Simulation summary

1. Mn2C (Pnnm): PBEsol+SOC theoretical band gap E_g 0.00 eV
2. triclinic CuWO4 (P-1), +3% uniaxial strain along [001], other dimensions held: SOGGA theoretical band gap E_g 0.00 eV; vs lab value: unstrained CuWO4 (triclinic, wolframite-related, P-1): band gap = 2.3 eV (300 K, optical absorption)
3. Sr2NiO3Br (P4/nmm), on the lattice of Sr2NiO3Cl: HSE theoretical band gap E_g 0.00 eV
4. cubic AlAgPtRu (F-43m): r²SCAN-L theoretical band gap E_g 0.00 eV